[r2SCAN+D3(BJ)-ATM] L12 PdCu3 (space group Pm-3m), hafnium substituting for palladium (HfPd), 1 in 8: average DOS within approximately ±0.4 eV of the Fermi level = 0.361 states/eV per atom
[PBEsol+DMFT] monoclinic CaMnF5 (space group C2/c) (remark: not the ground state): max. long-lived d moment (PM state) = 3.917 μ_B, largest instantaneous d-shell magnetic moment = 3.965 μ_B
[rev-vdW-DF2] monoclinic In5S7(110) slab (space group C2/m), 10.8 Å film: workfunction = 5.52 eV
[HISS] wurtzite-stannite MgCu2SiS4, B substituting for Cu, 1 in 8: calculated width of the largest electronic gap close to E_F = 2.919 eV, calculated E_gap (HOMO-LUMO) = 2.919 eV [experimental value: undoped MgCu2SiS4 (Pmn21): band gap 3.2 eV (powder, UV/Vis/NIR diffuse reflectance)]
[r2SCAN meta-GGA] orthorhombic VFePt2(100) slab (space group Pmmn), 8.6 Å film (remark: doubtful): net magnetic moment μ = 0.39 μ_B/atom
[rev-vdW-DF2] tetragonal Ag8Ga(110) slab (space group I4/mmm), 12.1 Å film: average DOS within approximately ±0.2 eV of the Fermi level = 0.314 states/eV per atom
[vdW-DF3-opt1] tetragonal Ru2Ir3Zn(110) slab (space group P4/mmm), 11.5 Å film: workfunction = 5.39 eV
[r2SCAN meta-GGA] orthorhombic La3Al2Sn2(100) slab (space group Immm), 4.4 Å film: γ_surf = 1.02 J/m^2
[r2SCAN meta-GGA] tetragonal Au5Zn4Ge (space group P4/mmm): volume = 16.2 Å^3/atom
[HSE06 hybrid DFT] orthorhombic CsClF2(010) slab (space group Pnnm), 7.6 Å film: γ_surf = 0.07 J/m^2
[optB88-vdW] trigonal NbW3S6Se2 (space group P3m1), phosphorus substituting for selenium (PSe) (site 2 of 2), 1 in 8: average DOS within approximately ±0.4 eV of the Fermi level = 0.296 states/eV per atom
[GGA-PBEsol] Zr2HF (space group P-4m2) (remark: doubtful: the cell and its end members may not have kept one structure): formation energy referenced to the P42/mmc phases of ZrH and ZrF = -49.35 meV/atom
[r2SCAN+rVV10] Rh5Co (space group P-3m1), (10-10) surface, 9.2 Å film: net magnetic moment μ = 0.49 μ_B/atom
[GGA-PBEsol] hexagonal Hf3PdNi2Al3 (space group P-62m), cobalt substituting for nickel (CoNi), 16.7% Co: average DOS within approximately ±0.4 eV of the Fermi level = 0.462 states/eV per atom
[SevenNet-0 (machine-learned potential)] Ru3Ir2NiAl2 (space group P4/mmm), (110) surface, 5.8 Å film: γ_surf = 2.20 J/m^2
[HSE03] Hg2ZnSeTe2 (space group Cm), (010) surface, 6.6 Å film: electron affinity χ = 3.95 eV
[r2SCAN+D3(BJ)+SOC] La2Zn2In (space group P4/mbm), neutral La-on-In antisite, 30-atom cell: average DOS within approximately ±0.4 eV of the Fermi level = 0.787 states/eV per atom
[HISS] orthorhombic ordered Hf0.25Ti1.75N(010) slab (space group Imm2), 10.4 Å film (remark: doubtful: it includes the strain energy of another functional's geometry): γ_surf = 2.47 J/m^2
[r2SCAN+D3(BJ)] triclinic Hf3ZrTi2S4Se8 (space group P1): theoretical density = 5.870 g cm⁻³, unit cell dimension a = 7.063 Å, unit cell dimension b = 7.065 Å, cell parameter along the c axis = 9.669 Å, mean separation ⟨d⟩ between hafnium and its 6 closest neighbors = 2.595 Å, mean separation ⟨d⟩ between zirconium and its 6 closest neighbors = 2.615 Å
[GW (G0W0 from r2SCAN)] orthorhombic Cd4Hg2S5Te (space group C222), neutral sulfur-site vacancy (VS) (site 1 of 3), 24-atom cell: calculated width of the largest electronic gap close to E_F = 2.067 eV, calculated E_gap (HOMO-LUMO) = 2.067 eV
[GGA-PBEsol] trigonal Y9Al3N2 (space group P-3m1), neutral antisite aluminum on the yttrium sublattice (AlY) (13-fold site), 28-atom cell, from the pure elements: ΔE_f = 0.39 eV
[r2SCAN+D4] tetragonal ordered MgSe0.5Te0.5 (space group I-42d): volume = 29.5 Å^3/atom
[PBEsol+D3(BJ)] orthorhombic CaMgS2(001) slab (space group Cmcm), 8.2 Å film: ionization potential = 5.19 eV
[r2SCAN meta-GGA] tetragonal MgLa3Y2(101) slab (space group P4/mmm), 10.6 Å film: average DOS within approximately ±0.2 eV of the Fermi level = 1.316 states/eV per atom